Simulation summary

We ran DFT-PBEsol on YAlO3 (yttrium aluminum oxide) (space group #74) (+1.5% [001] uniaxial strain) and found that its volume is 10 Å³/atom. Measurements on unstrained YAlO3 (P63/mmc) find a volume of 12.34 Å³/atom (diffraction). We ran DFT-PBE on SnGe2Se3 (space group #8) (ε_biax = +1.6% in the (001) plane) and found that its longest Se bond length in the first coordination shell is 3.200 Å and its out-of-plane strain ε⊥ for the (001) orientation is -1.620 %. We ran hybrid DFT (HSE06) on HfO2 (space group Pca21) and found that its calculated minimum direct band gap is 6.308 eV. Experimentally, HfO2 (monoclinic, P21/c) has a smallest direct gap of 5.61 eV (powder, 300 K, diffuse reflectance). We ran MACE-MPA-0 (machine-learned potential) on ZrBa2Si2O8 (space group #100) and found that its volume is 16 Å³/atom. When InAlP2 (indium aluminum phosphide) (space group #115) (-1% [001] uniaxial strain) is calculated with DFT-PBEsol, the calculated E_gap is 1.5 eV. In experiments on Al0.5In0.5P (alloy, F-43m), the smallest direct gap is 2.61 eV (film, 6e+17 carriers per cm³, p-type cladding layer in laser structure, photoreflectance). When In2AlN3 (space group C2/m) is calculated with r2SCAN+SOC, the CBM effective mass is 0.17 m₀. When Co2SiO4 (space group #227) (ε_biax = +1.5% in the (001) plane) is calculated with rigid-ion Morse (force field), the volume is 10 Å³/atom. In the lab, unstrained Co2SiO4 (Pnma) shows a volume of 10.62 Å³/atom (diffraction). We ran DFT-PBEsol on Cs4SnGeBr12 (space group R-3m) and found that its volume is 34 Å³/atom. When TiSiO4 (space group #82) is calculated with DFT-PBEsol (remark: without LO-TO splitting), the highest phonon wavenumber at q = 0 (without LO–TO splitting) is 1071 cm-1. When CdZn2O3 (space group P63mc) is calculated with DFT-PBE (remark: doubtful: the gap is so narrow that the bands may be crossed or inverted), the calculated E_gap is 0.1 eV. We ran DFT-PBE on PdNiAs (space group P-62m) (+3.6% uniaxial strain along [11-20]) and found that its ⟨ε⊥⟩ is -1.380 %. When MgPbO2 (space group P4mm) (at 3 GPa) is calculated with PBE0@PBE, the calculated minimum direct band gap is 3.584 eV. We ran MACE-MPA-0+D3(BJ) (machine-learned potential) on GaAl2As2Sb (space group Imm2) and found that its shear modulus (VRH average) is 31.30 GPa and its Hill-averaged Young's modulus is 82.09 GPa. When MgGeSi2O7 (space group #5) is calculated with DFT-PBE, the ρ_calc is 3.770 g cm⁻³, the nearest-neighbor distance averaged over all atoms is 1.696 Å, the unit cell dimension a is 6.441 Å, the b-axis length is 8.093 Å, the lattice parameter c is 4.609 Å and the lattice angle β of the conventional cell is 103.6 °. When MoWCo4 (space group P-6m2) is calculated with EAM (force field), the lowest zone-center optical phonon frequency (negative if imaginary) is 42.75 cm-1. When the Rh-Al compound RhAl2 (space group #225) is calculated with DFT (LDA), the density of states N(E) averaged over approximately EF ± 0.2 eV is 0.472 states/eV per atom and the average Fermi velocity is 8.081 10⁵ m/s. We ran DFT-PBE on In6SbBi5 (space group Pmm2) (-1% biaxial strain in the (001) plane) and found that its longest In bond length in the first coordination shell is 3.989 Å and its out-of-plane strain ε⊥ for the (001) orientation is 1.536 %. When HfNiSi2 (hafnium nickel silicide) (space group #51) is calculated with DFT-PBE, the longest Si bond length in the first coordination shell is 2.769 Å. We ran DFT (r2SCAN) on a two-dimensional (2D) nanosheet of TiS2 (titanium sulfide) and found that its average in-plane Young's modulus of the sheet is 85.23 N/m. We ran PBE+D3 on demicheleite-(Br) (BiSBr) (space group Pnma) (-4.5% biaxial strain in the (100) plane) and found that its volume is 27 Å³/atom. Measurements on unstrained BiSBr (Pnma) find a volume of 26.00 Å³/atom (diffraction). We ran optB88-vdW on rock-salt VC (space group Fm-3m) and found that its density of states N(E) averaged over approximately EF ± 0.2 eV is 0.590 states/eV per atom, its average Fermi velocity is 4.490 10⁵ m/s, its shear modulus (VRH average) is 210.8 GPa, its Hill-averaged Young's modulus is 513.8 GPa, its single-crystal elastic constant C11 is 638.1 GPa and its single-crystal elastic constant C12 is 137.2 GPa. When VC (Fm-3m) is measured, the shear modulus is 163 GPa (polycrystal, 298 K) and the Young's modulus is 422 GPa. When NiAs-type NiTe is calculated with SevenNet-0 (machine-learned potential), the ΔHf is -0.2 eV atom⁻¹. Experiment gives NiTe (P63/mmc) a formation enthalpy of -37.6 kJ/mol, or -0.195 eV/atom (NiAs type, 298 K). We ran DFT-PBEsol on InBN2 (space group #160) and found that its calculated E_gap is 0.8 eV. When CdPbO2 (cadmium lead oxide) (space group #99) is calculated with DFT-PBE (remark: doubtful: it includes the strain energy of another functional's geometry), the ΔHf is -0.9 eV atom⁻¹.